DFT results

formula	space group	method	remark	formation energy per atom [eV/atom]	lab value
ZnIn2S4	P-42m	PET-OMat-S (machine-learned potential)	-	-0.64	-
Mg2Ga2S2Se3	P-3m1, #164	rVV10	-	-1.01	-
Bi3SbSe8	P1, #1	PET-MAD-S 1.6+D3(BJ) (machine-learned potential)	-	-0.31	-
Mg3Hg2Se5	I-4m2	r2SCAN+rVV10	-	-0.95	-
Ti3Si2	P4/mbm, #127	rSCAN	doubtful: it includes the strain energy of another functional's geometry	-0.81	-
Sn3Ge2Si7	Cm, #8	MS-PBEl	doubtful: it includes the strain energy of another functional's geometry	0.13	-
Sn3Ge2Se10	C2/m	rVV10	-	-0.20	-
Y3RhGa3Sn2	P-62m, #189	LDA	doubtful: it includes the strain energy of another functional's geometry	-0.78	-
InBiO2	R-3m	SevenNet-l3i5 (machine-learned potential)	-	-1.15	-
Pb4MgSe3S2	P1, #1	WC	doubtful: it includes the strain energy of another functional's geometry	-0.77	-
CaMnIrGe2	I-4m2	PET-OMat-S (machine-learned potential)	-	-0.52	-
Ba2SrPbO5	P-42m, #111	MS1	-	-2.14	-
Nb5C2	C2/c, #15	r2SCAN+SOC	doubtful: it includes the strain energy of another functional's geometry	-0.45	-
Sc2HfB6	P6/mmm, #191	mBEEF	doubtful: it includes the strain energy of another functional's geometry	-0.91	-
Hf3Rh2CuGaAl2	Amm2	r2SCAN+SOC	doubtful: it includes the strain energy of another functional's geometry	-0.76	-
Cs2I3BrF2	I4mm, #107	r2SCAN+rVV10	-	-1.70	-
ordered Hf0.25Zr0.25Ti1.5Mn	I4/mmm, #139	BEEF-vdW	-	-0.16	-
Ba4LiCu2AgAs4	Cm, #8	HSE06	-	-0.89	-
Ca6Ir6Al2Ga	Immm	PET-OMat-S (machine-learned potential)	-	-0.61	-
ZnTe	P63mc, #186	PBEsol	-	-0.40	ZnTe (F-43m): formation enthalpy -119.2 kJ/mol, or -0.6177 eV/atom (experimental value from handbooks)
CsYLuBr7	Amm2, #38	LAK	doubtful: it includes the strain energy of another functional's geometry	-2.23	-
PtAg3	R-3m, #166	mBEEF	doubtful: it includes the strain energy of another functional's geometry	0.00	-
Pd6AlSn2	P-62m, #189	HSE06	doubtful: it includes the strain energy of another functional's geometry	-0.84	-
Cd2ZnS2Te	P3m1, #156	r2SCAN	-	-0.66	-
In5Ga3Se5S3	P3m1	rVV10	-	-0.54	-
Zr3US4Se4	Pm, #6	HSE06	doubtful: it includes the strain energy of another functional's geometry	-1.60	-
La3AuZn2	P4/mmm, #123	HSE06	doubtful: it includes the strain energy of another functional's geometry	-0.50	-
AlB2N2P	P3m1, #156	rVV10	-	-0.49	-
CuAuSn	F-43m	r2SCAN	-	-0.02	-
PbSnSe2	Cmmm, #65	r2SCAN+rVV10	-	-0.55	-
LaRh2Si2N	I4/mmm, #139	PET-OMat-S (machine-learned potential)	-	-1.18	-
YBiSe	P4/nmm, #129	rev-vdW-DF2	doubtful: it includes the strain energy of another functional's geometry	-1.25	-